[DFT-r2SCAN] VWB4 (Immm, no. 71): N(E) within ~0.2 eV of E_F = 0.432 states/eV per atom, Hill-averaged shear modulus G_H = 199.9 GPa, aggregate Young's modulus Y (VRH) = 496.3 GPa, Poisson's ratio (Voigt–Reuss–Hill average) = 0.241, longitudinal wave speed c_L in a polycrystal = 7.942 km/s, transverse sound velocity v_t of the polycrystalline aggregate = 4.637 km/s
[DFT-r2SCAN] BaSrRhNiO6 (F-43m, no. 216): minimum optical phonon frequency ω_min at the Γ point (imaginary modes negative) = 32.44 1/cm
[rev-vdW-DF2] LiCu3 (Pm-3m, no. 221): average volume per atom = 12 Å^3/atom
[r2SCAN+rVV10] Cd2ZnS2Te (I-4m2, no. 119): E_form = -0.7 eV/atom
[PET-OMAD-S (machine-learned potential)] Mg6Al2N (Fm-3m): minimum optical phonon frequency ω_min at the Γ point (imaginary modes negative) = 111.2 1/cm
[DFT-HSE06] AuGaSiSe4 (I-4, no. 82): theoretical band gap = 2.1 eV
[DFT-PBEsol] BaTiF6 (Fm-3m, no. 225): average volume per atom = 22 Å^3/atom
[DFT-r2SCAN] BaSrPCl (R3m, no. 160): theoretical direct band gap = 1.653 eV
[DFT-HSE06] YCo2Ge2 (I4/mmm, no. 139): minimum optical phonon frequency ω_min at the Γ point (imaginary modes negative) = 146.3 1/cm
[SCAN+rVV10] Ca3Al4Cd2 (P-62m, no. 189): average volume per atom = 23 Å^3/atom
[DFT-PBEsol] CaPbF6 (R-3): E_form = -2.6 eV/atom
[DFT-PBEsol] ZnY3N (Pm-3m, no. 221): minimum optical phonon frequency ω_min at the Γ point (imaginary modes negative) = 97.84 1/cm
[optB88-vdW] CdSbCl (P21/m): average volume per atom = 30 Å^3/atom
[DFT-HSE06] Sc5YO9 (P31m): theoretical direct band gap = 5.228 eV
[AM05] ZnReO3 (R-3, no. 148): effective mass of electrons = 1.34 m_e
[vdW-DF2] BaCu (R-3m, no. 166): average volume per atom = 37 Å^3/atom
[DFT-r2SCAN] Sc3Cu2Al (P4/mmm, no. 123), on the lattice of Ti3Cu2Al: N(E) within ~0.2 eV of E_F = 0.831 states/eV per atom, polarization-averaged intraband plasma energy = 5.408 eV, Drude plasma frequency for light polarized in the basal plane = 5.342 eV, intraband plasma energy for polarisation parallel to the c axis = 5.538 eV, direction-averaged resistivity scaling figure of merit (ρ_0λ) = 8.507 10⁻¹⁶ Ω m², ρ_0λ within the basal plane = 8.766 10⁻¹⁶ Ω m²
[DFT-r2SCAN] Mg4InGaSb2N8 (Pm, no. 6) (remark: without LO-TO splitting): highest Γ-point phonon frequency = 726 1/cm
[PET-MAD-S 1.6 (machine-learned potential)] CdZrZnSn (Pmmm, no. 47): E_form = -0.3 eV/atom
[DFT-HSE06] La2YScO6 (P1, no. 1): E_form = -3.6 eV/atom
[PET-MAD-S 1.6 (machine-learned potential)] BaAuSn (P63/mmc, no. 194), +0.75% biaxial strain in the (11-20) plane (remark: without LO-TO splitting): highest Γ-point phonon frequency = 142 1/cm
[DFT-HSE06] half-Heusler TiPtGe, +2% uniaxial strain along [001], other dimensions held: theoretical band gap = 1.6 eV
[BEEF-vdW] Zr4AgSnC2 (P-6m2, no. 187): average volume per atom = 18 Å^3/atom
[PET-OMat-S (machine-learned potential)] AgCuHgSiSe4 (I-4): E_form = -0.3 eV/atom
[DFT-HSE06] Cd3HgZn2Se6 (P3m1, no. 156): theoretical band gap = 1.2 eV
[WC] Mg4CdZnO6 (P-3m1, no. 164): effective mass of electrons = 0.37 m_e
[DFT-r2SCAN] Ba2Cd (C2/m, no. 12): average volume per atom = 47 Å^3/atom; vs lab value: Ba2Cd (I4/mmm): volume 46.23 Å³/atom (diffraction)
[MACE-MPA-0 (machine-learned potential)] Nb7Au (P4/mmm): minimum optical phonon frequency ω_min at the Γ point (imaginary modes negative) = 91.88 1/cm
[DFT-HSE06] Ta2In (I4/mmm, no. 139) (remark: without LO-TO splitting): highest Γ-point phonon frequency = 186 1/cm
[DFT-HSE06] Sc2HfIn3 (P4/mmm, no. 123): E_form = -0.4 eV/atom
[DD-RSH-CAM] NbPO5 (P4/nmm): theoretical direct band gap = 7.074 eV
[DFT-HSE06] HgCdSn2Sb4 (I-4): E_form = -0.1 eV/atom